Computed values

triclinic SbP3O4F4 (P1, No. 1) was studied in rVV10, where its volume equals 16.1 Å³/atom.
rhombohedral MgLa2SnO6 (R-3, No. 148) (uniaxial [0001] strain of +1.6%) was studied in PET-OMAD-S+D3(BJ) (machine-learned potential) (remark: without LO-TO splitting), where its top optical phonon equals 639 cm-1. In experiments on unstrained MgLa2SnO6 (P21/c), the highest zone-centre phonon is 668.6 cm⁻¹ (powder, Raman).
tetragonal Ba2CaRuSe6 (I4/m, No. 87) was studied in r2SCAN, where its energy of formation equals -1.32 eV/atom.
Al2B3P4Sb (R3m) was studied in r2SCAN+SOC, where its volume equals 16.5 Å³/atom.
Within r2SCAN, monoclinic Pb2HgSn3Se6 (C2/m, No. 12) (uniaxial [010] strain of -2%) is found to have a volume of 27.9 Å³/atom.
Within r2SCAN, Pt5GeSi3 (Amm2) is found to have a density of states within about 0.2 eV of the Fermi level of 0.333 states/eV per atom.
Within LDA, Fe3Co4Ge (P4/mmm) is found to have a density of states within about 0.2 eV of the Fermi level of 0.938 states/eV per atom, a spin polarisation near the Fermi level of -59.65 % and a largest spin moment on one atom of 2.768 μB.
In5As4Sb (R3m) was studied in PET-MAD-S 1.6 (machine-learned potential), where its shear modulus (Hill average) equals 22.97 GPa, its Young's modulus (Hill average) equals 60.11 GPa, its elastic constant C11 equals 87.58 GPa, its elastic constant C12 equals 36.89 GPa, its elastic constant C13 equals 31.28 GPa and its elastic constant C33 equals 96.34 GPa.
Within PBEsol, rhombohedral Co4P4SeS3 (R3, No. 146) is found to have a static permittivity of 27.5.
orthorhombic TaMoAs2 (Imm2, No. 44) was studied in PBEsol, where its transverse speed of sound in a polycrystal equals 3.093 km/s and its elastic Debye temperature equals 403.2 K.
Within HSE06, trigonal NbTi5C6 (P-3m1, No. 164) (uniaxial [0001] strain of +1.5%) is found to have a computed band gap of 0.00 eV.
chalcopyrite cadmium silicon diarsenide (I-42d, No. 122) was studied in PBEsol, where its computed band gap equals 0.60 eV. As measured, it has a band gap of 1.55 eV (chalcopyrite, 298 K, direct).